DFT results

DFT-HSE06 gives AlCaIr₂Ta (space group I-4m2, #119) a volume of 19.2 Å³ per atom.
DFT-r2SCAN predicts that Al₄BaSr (space group Imm2, #44) (remark: doubtful) has an electron-phonon coupling constant λ of 0.125 and an electrons' mean free path at 300 K of 23.00 nm.
DFT-HSE06 gives potassium tellurite (space group P321, #150) a calculated band gap of 4.68 eV.
DFT (LDA) gives CdI2-type germanium diiodide (space group P-3m1, #164) ((0001) plane strained biaxially by +1.5%) a volume of 33.6 Å³ per atom. Measurements on unstrained GeI2 (P-6m2) find a volume of 32.94 Å³/atom (diffraction).
DFT-r2SCAN gives GaPPt₅ (space group P4/mmm, #123) a volume of 15.1 Å³ per atom.
DFT-HSE06 predicts that La2In3Sn (space group Cm) has a density of states within about 0.2 eV of the Fermi level of 0.433 states/eV per atom.
DFT-r2SCAN predicts that FeNiRe (space group P3m1, #156) (remark: not the ground state) has a net magnetic moment of 1.17 μB per atom.
DFT-PBEsol predicts that H₆NiSr (space group R-3m, #166) has an elastic constant C13 of 25.57 GPa, an elastic constant C33 of 63.65 GPa, an elastic constant C44 of 24.63 GPa, a Poisson's ratio (Hill average) of 0.240, a longitudinal speed of sound in a polycrystal of 4.618 km/s and a transverse speed of sound in a polycrystal of 2.702 km/s.
rev-vdW-DF2 gives CuPt₂Ru₃Sc₃Zr₃ (space group Imm2, #44) (remark: doubtful: it includes the strain energy of another functional's geometry) a formation energy of -0.73 eV per atom.
DFT (LDA) gives LiMg₃O₄Tl (space group Cm, #8) a calculated smallest direct gap of 2.723 eV.
DFT-r2SCAN predicts that AgCaPd (space group Imma, #74) has a density of 6.991 g/cm³, a mean distance to the nearest neighbour of 2.913 Å, a lattice constant a of 5.471 Å, a lattice constant b of 5.657 Å, a lattice constant c of 7.808 Å and a mean distance from the Ag site to its 6 nearest neighbours of 2.760 Å.
DFT-HSE06 gives Cd2Sb2O7 (space group C2/m) a mean electron effective mass of 0.29 electron masses.
DFT-PBEsol predicts that Al₂SiTe (space group I-42d, #122) (shear strain of +2.25% between the [001] and [100] directions) has a lowest optical phonon at the zone centre (negative if imaginary) of 69.24 cm⁻¹.
ωB97X gives KAu (space group Cmcm) a calculated band gap of 3.26 eV.
rev-vdW-DF2 predicts that γ-indium monoselenide (space group R3m, #160) (pressurized to 4 GPa) has a calculated smallest direct gap of 0.392 eV. Experimentally, InSe (rhombohedral, R3m) at ambient pressure has a smallest direct gap of 1.35 eV.
DFT (LDA) predicts that AsLi₂O₄Tl (space group I-42m, #121) has a mean electron effective mass of 0.77 electron masses.
MACE-MPA-0 (machine-learned potential) predicts that Ir₄P₄STe₃ (space group R3, #146) ((0001) plane strained biaxially by +3%) (remark: without LO-TO splitting) has a highest zone-center phonon frequency of 350 cm⁻¹.
DFT (LDA) gives H₅InK₂ (space group P4/mmm, #123) a shear modulus (Hill average) of 12.76 GPa, a Young's modulus (Hill average) of 31.91 GPa, an elastic constant C11 of 40.56 GPa, an elastic constant C12 of 1.56 GPa and an elastic constant C13 of 11.11 GPa.
DFT-HSE06 gives nickel trialuminide (space group C2/m, #12) (uniaxial [100] strain of +1%) (remark: doubtful: it relaxed to a cell whose proportions differ from the given one's by over 8%) a density of states within about 0.2 eV of the Fermi level of 0.299 states/eV per atom, a mean Fermi velocity of 8.913 10⁵ m/s, an energy relative to the unstrained cell of 0.975 meV/atom and a uniaxial stress, positive in tension of 1.780 GPa.
DFT-HSE06 predicts that Ag2Sb (space group Fm-3m) has a bulk modulus of 63 GPa.
DFT (LDA) predicts that HgS₂Se₃Zn₄ (space group R3m, #160) has a hole mass (harmonic mean over directions) of 0.193 m_e.
DFT (LDA) predicts that rock-salt HfN (space group Fm-3m) (+0.8% uniaxial strain along [111]) has a volume of 11.0 Å³ per atom. In the lab, unstrained HfN (Fm-3m) shows a volume of 11.53 Å³/atom (diffraction).
DFT-PBEsol gives Co₃PtSi₄ (space group R3, #146) a density of states within about 0.2 eV of the Fermi level of 0.440 states/eV per atom, a shear modulus (Hill average) of 87.29 GPa, a Young's modulus (Hill average) of 232.8 GPa, an elastic constant C11 of 350.1 GPa, an elastic constant C12 of 171.8 GPa and an elastic constant C13 of 169.1 GPa.
DFT (LDA) predicts that Cl₄KRbRuS₂ (space group I-4m2, #119) has a hole mass (harmonic mean over directions) of 3.489 m_e.